Calculated properties

NbPS (#71) by PBE → lattice parameter a 3.459 Å, b-axis lattice constant 4.724 Å, c lattice constant 11.98 Å, density ρ 5.289 g/cc, avg. NN distance rNN 2.477 Å, shortest interatomic distance 2.247 Å [experimental value: a = 3.438, b = 4.725, c = 11.88 Å (diffraction, on the paper's own axes), density = 5.29 g/cm³ (powder)]
LiCuIn2Te4 (I-4), neutral In-on-Li antisite, under +2% of biaxial strain in the (001) plane, 32-atom cell by PBE+D4 → computed E_LUMO − E_HOMO 0.000 eV
Sb4Se5S (#31) by PBE+D3(BJ) → average distance between each S atom and its closest neighbour 2.499 Å
Nb2TaCN2 (#156) by RPBE → average DOS within approximately ±0.4 eV of the Fermi level 0.393 states/eV per atom
Mo6C5 (#12) by PBEsol → computed band-gap energy 0.0 eV
In3NbN4 (#221), neutral nitrogen vacancy (VN) (next to 6 In), 32-atom cell, from the pure elements by PBEsol → defect formation enthalpy ΔHf -0.3 eV
Mo2WTa (#35) by LDA → average DOS within approximately ±0.2 eV of the Fermi level 0.447 states/eV per atom, average electron speed at the Fermi level 6.945 10⁵ m/s
Sn2GeN4 (P21/m) by r2SCAN → mixing enthalpy with respect to P63/m Ge3N4 and P63/m Sn3N4 39.18 meV atom⁻¹
LaTe3, neutral Te vacancy (4-fold site) in a sheet, 32-atom cell by rev-vdW-DF2 → average DOS within approximately ±0.4 eV of the Fermi level 0.532 states/eV per atom
cuprite (cuprous oxide), (111) slab, 7.2 Å film by PBEsol (remark: doubtful: it includes the strain energy of another functional's geometry) → surface formation energy 1.1 J/m^2
NbTiZrN3 (#44), (010) slab, 6.6 Å film by PBEsol (remark: doubtful: it includes the strain energy of another functional's geometry) → surface formation energy 1.7 J/m^2
C-type lanthanum oxide, lutetium-on-lanthanum substitution (LuLa) (site 2 of 2), 1 in 16 by AM05 → computed largest Eg near the Fermi energy 3.422 eV, computed E_LUMO − E_HOMO 3.422 eV [experimental value: La2O3 (C-form, Ia-3): optical gap = 5.6 eV (film, onset of strong absorption, UV absorption edge)]
Cu3ScSe3 (#148), neutral native selenium interstitial (Se(i)), 28-atom cell by PBEsol → computed largest Eg near the Fermi energy 0.386 eV, computed E_LUMO − E_HOMO 0.000 eV
Al6Zn3Nb4Si3 (#25) by PBE → heat of formation -0.3 eV atom⁻¹
Ga2InN3 (#36), (100) slab, 10.0 Å film by PW91 → computed lowest direct band-gap energy E_dir 1.253 eV
indium(III) telluride (#71), neutral tellurium vacancy (VTe) (site 4 of 4), 30-atom cell, In-rich by r2SCAN (remark: doubtful: it includes the strain energy of another functional's geometry) → defect formation enthalpy ΔHf -1.2 eV
Al4In3PAs6 (#8) by MACE-MPA-0 (machine-learned potential) → cell volume per atom 25 Å3/atom
GaInSb2 (#156), (11-20) slab, 4.5 Å film by PBEsol → surface formation energy 0.4 J/m^2
Li2GeO3 (Cmc21), (100) surface, 4.8 Å film by HSE06@PBE → EA 1.8 eV
SrPbZrTiO6 (I-4), (100) surface, 5.7 Å film by r2SCAN → surface formation energy 0.9 J/m^2
Na3Cl2I (#164), (10-10) slab, 11.0 Å film by vdW-DF2 (remark: doubtful: it includes the strain energy of another functional's geometry) → surface formation energy 0.5 J/m^2
Al2Ga3As5 (#8), tellurium-on-arsenic substitution (TeAs) (site 4 of 5), 1 in 15 by PBE → substitution energy 0.9 eV
Nb2LiNaBr12 (#7), nanosheet, 1 layer by PBE+D3(BJ) → EA 5.2 eV
HfTa4NbC6 (P2/m), O substituting for C (site 1 of 4), 1 in 12 by PBEsol → average DOS within approximately ±0.4 eV of the Fermi level 0.290 states/eV per atom
Mo2SSe2Te (#156), neutral selenium vacancy (VSe) (site 2 of 2), 24-atom cell by PBE+D3(BJ) (remark: doubtful) → total spin moment ms of the cell 0.123 μB, max. atomic spin moment ms 0.032 μB
Si3C2Ge (#4), nitrogen-on-carbon substitution (NC) (site 1 of 2), 1 in 8 by PBE → substitution energy 0.2 eV
SnGe3 (P63mc), neutral F interstitial, 32-atom cell by PBE → average DOS within approximately ±0.4 eV of the Fermi level 0.127 states/eV per atom
PdMnGe (#189), (10-10) slab, 16.0 Å film by PBE → average DOS within approximately ±0.2 eV of the Fermi level 0.411 states/eV per atom, spin polarisation near the Fermi level -29.00 %, max. atomic spin moment ms 3.462 μB
W2SeTe3 (#6), nanosheet, 2 layers by PBE+D3(BJ) → energy of cleavage 0.5 J/m^2
SnNi2LaSi (#107), arsenic-on-silicon substitution (AsSi), 1 in 5 by PBE → average DOS within approximately ±0.4 eV of the Fermi level 0.719 states/eV per atom
L12 Ni3Mn (#221), (111) slab, 4.0 Å film by PBEsol → average DOS within approximately ±0.2 eV of the Fermi level 1.188 states/eV per atom, spin polarisation near the Fermi level -50.72 %, max. atomic spin moment ms 3.476 μB
Co4GeSi3 (#146), neutral germanium vacancy (VGe), 32-atom cell, from the pure elements by PBEsol (remark: doubtful: it includes the strain energy of another functional's geometry) → defect formation enthalpy ΔHf 2.0 eV